rVV10 predicts that 3R-niobium disulfide (+2.25% [11-20]/[1-100] shear strain) (remark: without LO-TO splitting) has a maximum zone-center phonon frequency (no LO-TO splitting) of 370 1/cm. In experiments on unstrained NbS2 (3-layer polytype, R3m), the highest zone-centre phonon is 450 cm⁻¹ (Raman spectroscopy).

r2SCAN predicts that SrCuAsF (P4/nmm) (+3.38% shear strain between [100] and [001]) (remark: without LO-TO splitting) has a maximum zone-center phonon frequency (no LO-TO splitting) of 296 1/cm.

PBEsol predicts that rhombohedral bismuth (R-3m) (+1.6% biaxial strain parallel to (11-20), zero out-of-plane strain) (remark: without LO-TO splitting) has a maximum zone-center phonon frequency (no LO-TO splitting) of 98 1/cm. Experiment gives unstrained Bi (rhombohedral (A7), R-3m) a highest zone-centre phonon of 98 cm⁻¹ (Raman).

HSE06+D3(BJ) predicts that Hf3SSe4Te (P3m1) (remark: without LO-TO splitting) has a maximum zone-center phonon frequency (no LO-TO splitting) of 313 1/cm.

r2SCAN+D3(BJ) predicts that aluminum monotelluride (R-3m) (remark: without LO-TO splitting) has a maximum zone-center phonon frequency (no LO-TO splitting) of 444 1/cm.

r2SCAN gives Heusler FeCo2In (Fm-3m) (remark: without LO-TO splitting) a maximum zone-center phonon frequency (no LO-TO splitting) of 241 1/cm.

PBEsol predicts that AgCl4Cs5 (I4/mmm) ([001] axis strained uniaxially by +1.6%) (remark: without LO-TO splitting) has a maximum zone-center phonon frequency (no LO-TO splitting) of 126 1/cm.

HSE06 predicts that SrB2O4 (Cccm) (remark: without LO-TO splitting) has a maximum zone-center phonon frequency (no LO-TO splitting) of 1264 1/cm.